First-principles data

r2SCAN+rVV10 predicts that the (101) surface of Tl2TeI4 (I4/mmm) has an electron affinity Eea calculated with a semilocal XC functional of 4.05 eV and an ionization potential (semilocal DFT) of 5.31 eV.
r2SCAN+U, at the ground state's structure gives SrAlF₅ (strontium aluminum fluoride) (C2/c, #15) an estimated energy gap from the Eu²⁺ 5d level to the bottom of the conduction band of 0.26 eV.
Our DFT code (PBEsol) predicts that AlN: AlN with 2 Ge added, and 2 Al and 1 N removed, in charge state +1, structure 6f22fb has an energy difference ΔE with respect to the starting configuration of -1.16 eV.
DFT-r2SCAN gives Ca₂₆AgS₂₇ (I4/mmm, #139) a ΔEf of -2.35 eV/atom.
DFT-r2SCAN gives the (110) surface of NaNdTi2O6 (Pmn21) a γ_surf of 1.24 J/m².
golden-rule ionisation rates on PBE orbitals with energies matched to HSE06 predicts that a 1.4 µm thick Al₃InP₄ layer with a doping concentration of 3 × 10¹⁶ cm⁻³ has an electron ionization threshold energy of 3.80 eV.
DFT-r2SCAN predicts that Mg₂Pt (I4/mmm, #139) has a ΔEf of -0.65 eV/atom. As measured, Mg2Pt (I4/mcm) has a formation enthalpy of -196 kJ/mol (at 298 K, by solution calorimetry).
DFT-r2SCAN gives the (101̄0) face of LiPt (P6̄m2, #187) a γ_surf of 1.39 J/m².
PBE against the same mixture gives Na₄BaO₃ (R3̄, #148) (compare: mixture) a PBE decomposition energy Ed (compound minus competing-phase mixture) of 49 meV per atom.
r2SCAN+rVV10 predicts that Zr₂PbC MAX phase has a ΔEf of -0.82 eV/atom.
DFT-r2SCAN gives a neutral vacancy on the oxygen sublattice in GeSi₄O(AsO₄)₆ (R3̄, #148) a net magnetic moment of the vacancy supercell relative to the pristine supercell of 0.00 μ_B.
DFT-r2SCAN gives RuSi53 (F-43m) a crystal density of 2.43 g/cc and a cohesive energy of 4.68 eV/atom.
VASP (PBE) predicts that the Si-terminated 3C-SiC(111) surface functionalized with ⅔ CN and ⅓ As (remark: counted from the hydrogen-terminated face) has a surface stress change Δτ of -1.96 N/m.
r2SCAN, with faces that PET-OMat relaxed and DFT didn't predicts that ordered In₀.₅Ga₀.₅F₃ (R3̄, #148) has a formation energy ΔEf of a 5 nm nanocrystal, based on slabs optimized with a machine-learning force field alone of -2.793 eV/atom.
DFT-r2SCAN predicts that ReAl₆ (Cmcm, #63) has a ΔEf of -0.21 eV/atom.
r2SCAN+rVV10 gives RbBaPt₄ (F4̄3m, #216) a ΔEf of -0.55 eV/atom.
DFT-r2SCAN gives Li2CeP2 (P-3m1) a magnetization M of 0.00 μB per atom.
DFT-r2SCAN gives La₂NiCuGa₆ (P4mm, #99) an average volume per atom of 18.9 Å³ per atom.
Our DFT code (PBE) predicts that the TiN electrode on the HfO₂/SiO₂ bilayer (2.2 nm/0.7 nm) with 1 aluminum and 2 zirconium atoms at the cap plane, 3 O-plane and 4 contact-plane sites unoccupied, and 2 oxygen atom(s) at the second plane has a gate threshold voltage of -0.145 V, a log10(JG) of -3.62 A/cm², a metal gate EWF of 4.07 eV and a W_sep of 7.62 J/m².
rev-vdW-DF2 gives TiGeO₃ (R3̄, #148) a ΔEf of -2.42 eV/atom.
Our DFT code (PBEsol) gives Ru: the Ru(0001) surface with 4 Cl added, structure 53eeb2 an energy difference ΔE with respect to the starting configuration of -3.25 eV.
r2SCAN+U predicts that a neutral vacancy on the oxygen sublattice in Sr₂MnFeO₆ (P6₃/mmc, #194) (O-rich) has a formation enthalpy of 0.27 eV.
r2SCAN+rVV10 gives NiFe2As2Te4 (P21/c) a ΔEf of -0.13 eV/atom.
DFT-PBE predicts that the (1 0 3) face of TlCu₂S₂ (I4/mmm, #139) has a work function φ of 4.76 eV.
DFT-r2SCAN predicts that NdPt₂Ge₂ (P4/nmm, #129) (remark: 4f moments left out) has a magnetization M of 0.00 μB per atom.
DFT-r2SCAN predicts that Sr2Al6O11 (Pnnm) has a calculated minimum direct band gap of 4.93 eV.
DFT-PBE gives the (001) surface of Pd2B2O (I4/mmm) a γ_surf of 1.12 J/m².
DFT-HSE06 predicts that chalcopyrite MgSnAs2 (I-42d) has a calculated minimum direct band gap of 1.29 eV.
r2SCAN+rVV10 predicts that Na₂Lu₈Au₉ (I4/mmm, #139) has a calculated band gap Eg of 0.00 eV.
DFT-r2SCAN gives Cu₇Hg₂Ga₇Cl₃₂ (P1, #1) a ΔEf of -1.04 eV/atom.
DFT-r2SCAN predicts that Y₂Cu₁₀Sb₂H (P4̄m2, #115) has an average volume per atom of 14.8 Å³ per atom.
Our DFT code (PBEsol) gives InP: the InP(110) surface with 2 O and 1 S added, structure dc6c6b an energy difference ΔE with respect to the starting configuration of -2.10 eV.